Simulation summary

With HSE06, we obtain for zircon GdVO4 (remark: without scattering by spins) an a-axis lattice thermal conductivity at 300 K (BTE, HSE06) of 7.07 W/mK, a lattice thermal conductivity κ_b at 300 K from HSE06 BTE calculations of 7.07 W/mK, a component of the lattice thermal conductivity tensor along c at 300 K (DFT-HSE06, BTE) of 8.92 W/mK, an average isotopically pure lattice thermal conductivity at 300 K (BTE, HSE06) of 7.72 W/mK and a largest eigenvalue of the κ_l tensor at 300 K (HSE06 + BTE) of 8.92 W/mK. As measured, it has a thermal conductivity of 8.5 W/(m K) (in the basal plane, 295 K, quasi-one-dimensional flash method) and a thermal conductivity of 9.5 W/(m K) (single crystal, along c, undoped, approximate literature average).
Calculations on O4 Pt1 Te1 (C2/c) with HSE06 yield an a-axis lattice thermal conductivity at 300 K (BTE, HSE06) of 9.25 W/mK, a lattice thermal conductivity κ_b at 300 K from HSE06 BTE calculations of 7.69 W/mK, a component of the lattice thermal conductivity tensor along c at 300 K (DFT-HSE06, BTE) of 6.49 W/mK, a cutoff MFP giving half of the total lattice thermal conductivity at 300 K by the BTE with the HSE06 hybrid functional of 74.2 nm, an average isotopically pure lattice thermal conductivity at 300 K (BTE, HSE06) of 7.95 W/mK and a Γ_4ph/Γ_total of heat-carrying modes (300 K, BTE, HSE06) of 9.8 %.
Calculations on O6 Sn2 Ti1 (P4_2/mnm) with HSE06 yield an a-axis lattice thermal conductivity at 300 K (BTE, HSE06) of 17.16 W/mK, a lattice thermal conductivity κ_b at 300 K from HSE06 BTE calculations of 17.16 W/mK, a component of the lattice thermal conductivity tensor along c at 300 K (DFT-HSE06, BTE) of 20.95 W/mK, a cutoff MFP giving half of the total lattice thermal conductivity at 300 K by the BTE with the HSE06 hybrid functional of 60.1 nm, an average isotopically pure lattice thermal conductivity at 300 K (BTE, HSE06) of 18.87 W/mK and a Γ_4ph/Γ_total of heat-carrying modes (300 K, BTE, HSE06) of 3.6 %.
Calculations on Ca1 O10 V4 (Pmm2) with HSE06 (remark: without scattering by spins) yield an a-axis lattice thermal conductivity at 300 K (BTE, HSE06) of 6.26 W/mK, a lattice thermal conductivity κ_b at 300 K from HSE06 BTE calculations of 3.87 W/mK, a component of the lattice thermal conductivity tensor along c at 300 K (DFT-HSE06, BTE) of 1.53 W/mK, an average isotopically pure lattice thermal conductivity at 300 K (BTE, HSE06) of 3.90 W/mK and a largest eigenvalue of the κ_l tensor at 300 K (HSE06 + BTE) of 6.26 W/mK.
Calculations on As1 Cu1 Ge1 Se1 (R3m) with HSE06 (remark: without scattering by electrons; metallic, and in good metals electrons carry most of the heat; the lattice part leaves out scattering by electrons, so may be too high) yield an a-axis lattice thermal conductivity at 300 K (BTE, HSE06) of 13.09 W/mK, a lattice thermal conductivity κ_b at 300 K from HSE06 BTE calculations of 13.09 W/mK, a component of the lattice thermal conductivity tensor along c at 300 K (DFT-HSE06, BTE) of 9.54 W/mK, an average isotopically pure lattice thermal conductivity at 300 K (BTE, HSE06) of 12.16 W/mK and a largest eigenvalue of the κ_l tensor at 300 K (HSE06 + BTE) of 13.09 W/mK.
Calculations on Ba4Bi2O (I4mm) with HSE06 yield an a-axis lattice thermal conductivity at 300 K (BTE, HSE06) of 1.46 W/mK, a lattice thermal conductivity κ_b at 300 K from HSE06 BTE calculations of 1.46 W/mK, a component of the lattice thermal conductivity tensor along c at 300 K (DFT-HSE06, BTE) of 0.68 W/mK, a cutoff MFP giving half of the total lattice thermal conductivity at 300 K by the BTE with the HSE06 hybrid functional of 13.6 nm, an average isotopically pure lattice thermal conductivity at 300 K (BTE, HSE06) of 1.20 W/mK and a Γ_4ph/Γ_total of heat-carrying modes (300 K, BTE, HSE06) of 14.0 %.
Calculations on B1 F3 Mg3 O3 (P6_3/m) with HSE06 yield an a-axis lattice thermal conductivity at 300 K (BTE, HSE06) of 7.50 W/mK, a lattice thermal conductivity κ_b at 300 K from HSE06 BTE calculations of 7.50 W/mK, a component of the lattice thermal conductivity tensor along c at 300 K (DFT-HSE06, BTE) of 18.71 W/mK, a cutoff MFP giving half of the total lattice thermal conductivity at 300 K by the BTE with the HSE06 hybrid functional of 19.8 nm, an average isotopically pure lattice thermal conductivity at 300 K (BTE, HSE06) of 11.52 W/mK and a Γ_4ph/Γ_total of heat-carrying modes (300 K, BTE, HSE06) of 6.1 %.
Calculations on BaZnOS (Cmcm) with HSE06 yield an a-axis lattice thermal conductivity at 300 K (BTE, HSE06) of 2.34 W/mK, a lattice thermal conductivity κ_b at 300 K from HSE06 BTE calculations of 1.81 W/mK, a component of the lattice thermal conductivity tensor along c at 300 K (DFT-HSE06, BTE) of 3.15 W/mK, a cutoff MFP giving half of the total lattice thermal conductivity at 300 K by the BTE with the HSE06 hybrid functional of 14.2 nm, an average isotopically pure lattice thermal conductivity at 300 K (BTE, HSE06) of 2.44 W/mK and a Γ_4ph/Γ_total of heat-carrying modes (300 K, BTE, HSE06) of 14.9 %.
Calculations on Nb2 O6 Sr1 (Pbcn) with HSE06 yield an a-axis lattice thermal conductivity at 300 K (BTE, HSE06) of 2.77 W/mK, a lattice thermal conductivity κ_b at 300 K from HSE06 BTE calculations of 2.17 W/mK, a component of the lattice thermal conductivity tensor along c at 300 K (DFT-HSE06, BTE) of 4.79 W/mK, a cutoff MFP giving half of the total lattice thermal conductivity at 300 K by the BTE with the HSE06 hybrid functional of 18.4 nm, an average isotopically pure lattice thermal conductivity at 300 K (BTE, HSE06) of 3.27 W/mK and a Γ_4ph/Γ_total of heat-carrying modes (300 K, BTE, HSE06) of 6.8 %.
Calculations on ordered Cd0.125Zn0.875O (P3m1) with HSE06 yield an a-axis lattice thermal conductivity at 300 K (BTE, HSE06) of 18.95 W/mK, a lattice thermal conductivity κ_b at 300 K from HSE06 BTE calculations of 18.95 W/mK, a component of the lattice thermal conductivity tensor along c at 300 K (DFT-HSE06, BTE) of 20.08 W/mK, a cutoff MFP giving half of the total lattice thermal conductivity at 300 K by the BTE with the HSE06 hybrid functional of 136.0 nm, an average isotopically pure lattice thermal conductivity at 300 K (BTE, HSE06) of 20.63 W/mK and a Γ_4ph/Γ_total of heat-carrying modes (300 K, BTE, HSE06) of 9.0 %.
Calculations on Mg1 Mn1 O6 Ti2 (R3) with HSE06 (remark: without scattering by spins) yield an a-axis lattice thermal conductivity at 300 K (BTE, HSE06) of 7.54 W/mK, a lattice thermal conductivity κ_b at 300 K from HSE06 BTE calculations of 7.54 W/mK, a component of the lattice thermal conductivity tensor along c at 300 K (DFT-HSE06, BTE) of 6.73 W/mK, an average isotopically pure lattice thermal conductivity at 300 K (BTE, HSE06) of 7.30 W/mK and a largest eigenvalue of the κ_l tensor at 300 K (HSE06 + BTE) of 7.54 W/mK.
With HSE06, we obtain for Al2 Sn1 Te1 (I-42d) an a-axis lattice thermal conductivity at 300 K (BTE, HSE06) of 19.06 W/mK, a lattice thermal conductivity κ_b at 300 K from HSE06 BTE calculations of 19.06 W/mK, a component of the lattice thermal conductivity tensor along c at 300 K (DFT-HSE06, BTE) of 16.45 W/mK, a cutoff MFP giving half of the total lattice thermal conductivity at 300 K by the BTE with the HSE06 hybrid functional of 265.6 nm, an average isotopically pure lattice thermal conductivity at 300 K (BTE, HSE06) of 19.31 W/mK and a Γ_4ph/Γ_total of heat-carrying modes (300 K, BTE, HSE06) of 13.0 %.
Calculations on As2 Ca1 Zn2 (P-3m1) with HSE06 yield an a-axis lattice thermal conductivity at 300 K (BTE, HSE06) of 4.89 W/mK, a lattice thermal conductivity κ_b at 300 K from HSE06 BTE calculations of 4.89 W/mK, a component of the lattice thermal conductivity tensor along c at 300 K (DFT-HSE06, BTE) of 3.24 W/mK, a cutoff MFP giving half of the total lattice thermal conductivity at 300 K by the BTE with the HSE06 hybrid functional of 28.0 nm, an average isotopically pure lattice thermal conductivity at 300 K (BTE, HSE06) of 4.39 W/mK and a Γ_4ph/Γ_total of heat-carrying modes (300 K, BTE, HSE06) of 7.1 %.
With HSE06, we obtain for wurtz-stannite Ag2CdGeS4 an a-axis lattice thermal conductivity at 300 K (BTE, HSE06) of 1.29 W/mK, a lattice thermal conductivity κ_b at 300 K from HSE06 BTE calculations of 0.95 W/mK, a component of the lattice thermal conductivity tensor along c at 300 K (DFT-HSE06, BTE) of 1.19 W/mK, a cutoff MFP giving half of the total lattice thermal conductivity at 300 K by the BTE with the HSE06 hybrid functional of 72.8 nm, an average isotopically pure lattice thermal conductivity at 300 K (BTE, HSE06) of 1.15 W/mK and a Γ_4ph/Γ_total of heat-carrying modes (300 K, BTE, HSE06) of 24.6 %.
Calculations on Ba1 Li2 Mg1 O8 P2 (P-3) with HSE06 yield an a-axis lattice thermal conductivity at 300 K (BTE, HSE06) of 2.73 W/mK, a lattice thermal conductivity κ_b at 300 K from HSE06 BTE calculations of 2.73 W/mK, a component of the lattice thermal conductivity tensor along c at 300 K (DFT-HSE06, BTE) of 1.73 W/mK, a cutoff MFP giving half of the total lattice thermal conductivity at 300 K by the BTE with the HSE06 hybrid functional of 25.8 nm, an average isotopically pure lattice thermal conductivity at 300 K (BTE, HSE06) of 2.42 W/mK and a Γ_4ph/Γ_total of heat-carrying modes (300 K, BTE, HSE06) of 10.9 %.
Calculations on Al2 Mo1 O6 (P4_2/mnm) with HSE06 yield an a-axis lattice thermal conductivity at 300 K (BTE, HSE06) of 10.44 W/mK, a lattice thermal conductivity κ_b at 300 K from HSE06 BTE calculations of 10.44 W/mK, a component of the lattice thermal conductivity tensor along c at 300 K (DFT-HSE06, BTE) of 8.57 W/mK, a cutoff MFP giving half of the total lattice thermal conductivity at 300 K by the BTE with the HSE06 hybrid functional of 26.7 nm, an average isotopically pure lattice thermal conductivity at 300 K (BTE, HSE06) of 9.97 W/mK and a Γ_4ph/Γ_total of heat-carrying modes (300 K, BTE, HSE06) of 6.6 %.